Computed values

r2SCAN gives Co6Zr5Hf (Immm, #71) a volume of 16 Å³/atom. r2SCAN+rVV10 predicts that Ba5Sb8S17 (C2/c, #15) has a volume of 28 Å³/atom. r2SCAN gives NbTaGe2As2 (P4mm, #99) a volume of 17 Å³/atom. r2SCAN+rVV10 predicts that AuV2Te6 (C2/m) has a volume of 26 Å³/atom. r2SCAN predicts that Au2InBi (R-3m) has a volume of 24 Å³/atom. r2SCAN predicts that Cu3Pt4Ti2 (C2/m, #12) has a volume of 14 Å³/atom. r2SCAN+rVV10 predicts that Rb2KSbS4 (I-42m) has a volume of 30 Å³/atom. r2SCAN+rVV10 gives Sn3I4Br2 (P-3m1, #164) a volume of 38 Å³/atom. r2SCAN gives CuRhScSi2 (I-4m2, #119) a volume of 15 Å³/atom. r2SCAN predicts that Mg2IrAl3 (P63/mmc) has a volume of 17 Å³/atom. r2SCAN+U predicts that MnCuSr3O6 (C2/c, #15) has a volume of 13 Å³/atom. r2SCAN+U predicts that NiCuSrF6 (C2, #5) has a volume of 14 Å³/atom. r2SCAN+rVV10 gives C4H16Ga2MnN4S4 (C2/c, #15) a volume of 10 Å³/atom. Experiment gives C4H16Ga2MnN4S4 (C2/c) a volume of 10.94 Å³/atom (293 K, diffraction). r2SCAN gives RuRb2F8 (C2/m, #12) a volume of 20 Å³/atom. r2SCAN predicts that KMnNpO6 (P312) has a volume of 16 Å³/atom. r2SCAN+rVV10 gives Na4Au2BiSb (Amm2) a volume of 26 Å³/atom. r2SCAN gives Ag2KRb3H6 (P-3m1, #164) a volume of 23 Å³/atom. r2SCAN gives Pt2RhSr6 (P-31m, #162) a volume of 37 Å³/atom. r2SCAN+U predicts that BaTbMn2O5 (P4/nmm) has a volume of 13 Å³/atom. r2SCAN predicts that Sn7In2Ba2 (C2/m, #12) has a volume of 33 Å³/atom. r2SCAN gives Fe3Co2Pt4 (C2/m) a volume of 14 Å³/atom. r2SCAN+U predicts that CaMoB2O6 (C2/c, #15) has a volume of 11 Å³/atom. r2SCAN gives Sn2CuZr (P4/nmm, #129) a volume of 20 Å³/atom. r2SCAN predicts that TlMgBa (P4/nmm, #129) has a volume of 34 Å³/atom. r2SCAN gives Ru4Zr5Mg (P4/mmm, #123) a volume of 18 Å³/atom. r2SCAN+U+rVV10 predicts that MnK3Cl6 (P21/c, #14) has a volume of 27 Å³/atom. r2SCAN+rVV10 gives LuPSe4 (P-1, #2) a volume of 26 Å³/atom. r2SCAN+U+rVV10 predicts that Fr2MnBr5 (I4mm) has a volume of 39 Å³/atom. r2SCAN+U gives MnMg2AsO6 (P1, #1) a volume of 10 Å³/atom. r2SCAN predicts that Ni2Zr (Cmcm, #63) has a volume of 14 Å³/atom. As measured, Ni2Zr (Fd-3m) has a volume of 13.84 Å³/atom (diffraction). r2SCAN predicts that Au2Cu3Si (Cm, #8) has a volume of 14 Å³/atom. r2SCAN gives Gd2Pd2O5 (P42/m) a volume of 13 Å³/atom.